DFT results

- Mg2Ga2Se5 (space group P-3m1, trigonal): HSE06 theoretical E_gap 1.4 eV
- RbSrTaS4 (space group P21/m, monoclinic): HSE06 theoretical E_gap 3.5 eV
- SrCuMnTe3 (space group P21/m): HSE06 theoretical E_gap 0.0 eV
- Na3BiCr2S6 (space group C2/m, monoclinic): HSE06 theoretical E_gap 1.8 eV
- TlAg2MnS4 (space group I-42m, tetragonal): HSE06 theoretical E_gap 0.0 eV
- C10H12CuN2O8S2 (space group P21/c, monoclinic): HSE06 theoretical E_gap 4.4 eV
- SmTbBr3 (space group C2/m, monoclinic): r2SCAN+rVV10 (remark: 4f levels left out) theoretical E_gap 0.8 eV
- AgBiMo2O8 (space group I-4m2): HSE06 theoretical E_gap 3.4 eV
- Ba3AuP (space group P21/m, monoclinic): r2SCAN+rVV10 theoretical E_gap 0.0 eV
- Ba2MgB6O12 (space group R-3): HSE06 theoretical E_gap 7.2 eV; vs experimental value: optical gap = 6.97 eV (single crystal, UV transmission cut-off)
- BaAcSbTe (space group R3m): HSE06 theoretical E_gap 1.0 eV
- Rb4ThMo4O16 (space group C2/c, monoclinic): HSE06 theoretical E_gap 5.2 eV
- CaS2O3·6H2O (space group P-1, triclinic): HSE06 theoretical E_gap 5.8 eV
- FeScF6 (space group R-3, rhombohedral): HSE06 theoretical E_gap 5.6 eV
- LaVOSe2 (space group C2/m, monoclinic): HSE06 theoretical E_gap 0.8 eV
- hydrogen iodate (space group P212121, orthorhombic): HSE06 theoretical E_gap 4.5 eV